Computed values

1. normal spinel Al2MgO4: DFT-PBE volume per atom 10 A^3/atom; vs measured: volume = 9.42 Å³/atom (diffraction)
2. MgCd4HgSe6 [#8]: DFT-PBEsol formation energy per atom -0.6 eV atom⁻¹
3. K2ReICl5 [#107]: DFT (r2SCAN) (remark: doubtful: it includes the strain energy of another functional's geometry) mixing energy relative to K2ReI6 and K2ReCl6 in the Fm-3m structure 21.84 meV per atom
4. CoAu [#123]: SevenNet-0 (machine-learned potential) volume per atom 15 A^3/atom
5. CoNiSi2 [#31]: DFT-PBEsol a-axis lattice constant 3.124 Å, length of lattice vector b 5.179 Å, lattice constant c 5.730 Å
6. Sr2HfSiO6 [#225], (1 1 0) slab, film thickness 10.9 Å: DFT-PBEsol surface energy per unit area 2.4 J/m2
7. Pd2Ni3 [#71], (0 0 1) slab, film thickness 6.8 Å: DFT-PBEsol work function 4.5 eV
8. Ta2C [P-31m]: PET-MAD-S 1.6 (machine-learned potential) formation energy per atom -0.7 eV atom⁻¹; vs measured: Ta2C (cph metal sublattice): formation enthalpy = -210 kJ/mol (298 K)